DFT results

Formula & Symmetry & System & measured & Method & Remark & Result \\
\hline
1T-NbSe$_2$ & - & -0.75% uniaxial strain along [1-100] & - & vdW-DF-cx & - & lowest Γ-point phonon frequency excluding acoustic modes (imaginary reported as negative) 141.6 cm^-1 \\
C$_4$Mo$_2$SiZr & P3m1, no. 156 & +1% biaxial strain in the (10-10) plane & - & PET-OMat-S (machine-learned potential) & - & total energy per atom referenced to zero strain 2.058 meV/atom; ⟨σ$_∥$⟩ (tension positive) 2.564 GPa \\
NBrCl & P-1 & +0.8% biaxial strain in the (100) plane & - & evGW@r2SCAN & - & theoretical electronic band gap 5.5 eV \\
CaAuAs & P-62m & - & - & r²SCAN & doubtful: it includes the strain energy of another functional's geometry & ΔE$_f$ -0.9 eV/atom \\
AsB$_5$N$_2$P$_2$ & I$\bar{4}$m2, no. 119 & - & - & B3PW91 & - & theoretical direct band gap 1.594 eV \\
Ga$_3$HgTi$_4$ & I4/mmm, no. 139 & - & - & BEEF-vdW & - & DOS near E$_F$ (about ±0.2 eV) 0.814 states/eV per atom \\
AgCu2GaO4 & I-42m & - & - & vdW-DF-cx & doubtful: it relaxed to a cell whose proportions differ from the given one's by over 8% & net magnetic moment μ 0.0 μB per atom \\
In4Al2NSbAs4 & Pm & - & - & PET-MAD-S 1.6 (machine-learned potential) & - & average volume per atom 25 A^3/atom \\
Al$_2$GeN$_4$Zn & I$\bar{4}$2m, no. 121 & - & - & PBEsol+D3(BJ) & - & theoretical direct band gap 2.854 eV \\
KAlC2O6 & R-3 & - & - & PET-OMat-S (machine-learned potential) & - & average volume per atom 12 A^3/atom \\
F$_4$SbTl & C2, no. 5 & +2% biaxial strain in the (001) plane, other dimensions held & - & HSE06 & without LO-TO splitting & ω$_{max}$(Γ) 537 cm^-1 \\
InLiSb & P$\bar{3}$m1, no. 164 & - & - & PET-MAD-S 1.6 (machine-learned potential) & - & lowest Γ-point phonon frequency excluding acoustic modes (imaginary reported as negative) 43.68 cm^-1 \\
AsLiSr & P6$_3$/mmc, no. 194 & - & - & PBEsol+D3(BJ) & - & theoretical direct band gap 1.179 eV \\
Cd$_2$Sb$_4$SiSn & I$\bar{4}$2m, no. 121 & - & - & r²SCAN & - & DOS near E$_F$ (about ±0.2 eV) 0.097 states/eV per atom \\
Br$_4$Cl$_2$Rb$_2$Sn & C2/m, no. 12 & - & - & r²SCAN & - & theoretical direct band gap 2.015 eV \\
CeO$_4$Sn & P4/mmm, no. 123 & 1 + 1 superlattice & - & r²SCAN & - & average electron effective mass 0.31 m0 \\
NiAs-type CuSn & P6$_3$/mmc, no. 194 & +2.4% biaxial strain in the (10-10) plane & - & GGA-PBEsol & without LO-TO splitting & ω$_{max}$(Γ) 208 cm^-1 \\
In$_2$Rh & I4/mcm, no. 140 & - & - & MACE-MPA-0 (machine-learned potential) & - & G$_{VRH}$ 40.34 GPa; aggregate Young's modulus Y (VRH) 102.0 GPa; elastic stiffness constant C$_{11}$ 117.4 GPa; elastic stiffness constant C$_{12}$ 69.76 GPa; elastic stiffness constant C$_{13}$ 35.18 GPa; elastic stiffness constant C$_{33}$ 134.2 GPa \\
CScY$_2$Zn & P4/mmm, no. 123 & - & - & OFR2 & - & theoretical electronic band gap 0.0 eV \\
GeS$_4$Sc$_2$ & R$\bar{3}$m, no. 166 & on the lattice of Sc2GeSe4 & - & optB86b-vdW & - & theoretical electronic band gap 0.0 eV \\
beta-Cu$_2$HgI$_4$ & - & - & Cu2HgI4 (I-42m): band gap 1.96 eV (film, optical measurement) & HSE06 & - & theoretical electronic band gap 1.9 eV \\
Pt$_2$Se$_6$Ti & P$\bar{3}$m1, no. 164 & at 6 GPa & - & rVV10 & - & lowest Γ-point phonon frequency excluding acoustic modes (imaginary reported as negative) 39.94 cm^-1 \\
ZnS & R3m & - & ZnS (8-layer polytype, P63mc): volume 19.71 Å³/atom (diffraction) & MACE-MPA-0 (machine-learned potential) & - & average volume per atom 20 A^3/atom \\
Al$_2$CaO$_4$ & P2$_1$/m, no. 11 & -2.4% uniaxial strain along [100] & - & r²SCAN & without LO-TO splitting & ω$_{max}$(Γ) 747 cm^-1 \\
fergusonite LuO$_4$Ta & C2/c, no. 15 & - & LuO4Ta (P2/c): volume 11.92 Å³/atom (diffraction) & HSE06 & - & average volume per atom 12 A^3/atom \\
A15 PtV$_3$ & Pm$\bar{3}$n, no. 223 & - & band gap 0 eV (A15, a metal, no gap) & HSE06 & - & theoretical electronic band gap 0.0 eV \\
Mo$_2$Si$_6$W & C222, no. 21 & - & - & r²SCAN & - & D$_{calc}$ 7.543 g cm⁻³; average nearest-neighbor distance 2.555 Å; unit-cell parameter a 4.584 Å; b 7.935 Å; cell parameter along the c axis 6.587 Å; average nearest-neighbor distance at the 10-coordinate Mo site 2.614 Å \\
Cd$_2$S$_2$SeSn & P3m1, no. 156 & - & - & optPBE-vdW & - & ΔE$_f$ -0.6 eV/atom \\
InGa2Te2Se & Cm & - & - & HISS & - & theoretical electronic band gap 1.8 eV \\
CoMn & Pmma, no. 51 & - & - & PBEsol+DMFT & - & largest long-lived d-shell local moment in the paramagnetic state 0.435 μ_B; largest equal-time local magnetic moment of any d shell 2.101 μ_B; mass enhancement m*/m 1.552 \\
Cd$_3$PbS$_4$ & Cm, no. 8 & - & - & MACE-MPA-0 (machine-learned potential) & - & average volume per atom 27 A^3/atom \\
Be2Zn3S4Se & I-4m2 & +3.6% shear strain between [100] and [001] & - & r²SCAN & without LO-TO splitting & ω$_{max}$(Γ) 595 cm^-1 \\